Simulation summary

## wurtzite MgTe (space group P63mc), at a pressure of 1 GPa
sX-LDA results
volume: 30.9 Å³/atom
experiment: MgTe (P63mc) at ambient pressure: volume = 33.00 Å³/atom (diffraction)

## Na2ZrBr6 (space group Fm-3m)
PET-OMat-S (machine-learned potential) results
volume: 33.5 Å³/atom

## SiH3I (space group Pmn21), at a pressure of 1.5 GPa
DFT-LDA results
volume: 14.9 Å³/atom
experiment: SiH3I (P21/c) at ambient pressure: volume = 19.59 Å³/atom (diffraction)

## Al2BP3 (space group P3m1)
SevenNet-l3i5 (machine-learned potential) results
volume: 17.5 Å³/atom